DFT results

compound	symmetry	system	method	calculated VBM–CBM gap [eV]	measured
GaYGe (11-20) surface	P3m1	8.2 Å film	HISS	0.00	-
ScIrGa	Pnma	-	DFT-LDA	0.00	-
Nb5Ta3N6	Amm2	-	HSEsol	0.00	-
Sn2Ge4TeS5	Pm	-	r2SCAN meta-GGA	0.17	-
Mo2Ge3 (001) surface	C2/m	8.0 Å film	HSE06 hybrid DFT	0.00	-
Pb5S2I6	C2/m	sheet, 3 layers	HSE06 hybrid DFT	2.52	bulk Pb5S2I6 (C2/m): optical gap = 2.0 eV (single crystal, 298 K, approximate value, reflectance)
HgCdO2	C2/m	-	HSE06 hybrid DFT	1.81	-
Pd2AsTe	-	(11-20) film, about 8 Å thick, with S for the outermost Te	HSE06 hybrid DFT	0.00	-
NbPdSi	P-62m	(10-10) surface, 3.7 Å film	HSE06 hybrid DFT	0.00	-
Sm2CN2O2	-	(11-20) film, about 10 Å thick	GGA-PBEsol	0.00	-
W5Ta4Ti (110) surface	P4/mmm	9.0 Å film	HSE06 hybrid DFT	0.00	-
Ti5Hf7N16	Pm	-	GLLB-SC	1.73	-
Pd3HfSc2Ge3 (110) surface	Amm2	5.5 Å film	HSE06 hybrid DFT	0.00	-
GaMnCuSe3	P1	-	r2SCAN meta-GGA	0.32	-
Ga5Co2Sr (100) surface	Immm	9.9 Å film	GGA-PBEsol	0.00	-
K4ZnSb2	R-3m	-	r²SCAN+rVV10	1.30	-
Bi2CaO4	C2/m	-	SOGGA	1.90	-
Al5AuPtLa (100) surface	Imm2	8.3 Å film	TM	0.00	-
PbO	P6_3mc	sheet, 1 layer	HSE06 hybrid DFT	3.34	bulk PbO (tetragonal alpha-PbO, P4/nmm): band gap = 1.9 eV (optical measurement)
Mo4Nb (010) surface	Fmmm	6.7 Å film	r²SCAN+SOC	0.00	-
Be2MgP2 (11-20) surface	P-3m1	12.7 Å film	GW (G0W0@PBEsol)	1.57	-
AgCuTiF8	P3m1	-	PBEsol+DMFT	0.00	-
TaNa2CsSe4	I-42m	-	HSE06 hybrid DFT	2.94	-
Rb6BiAsS8	P-43m	-	TASK	1.82	-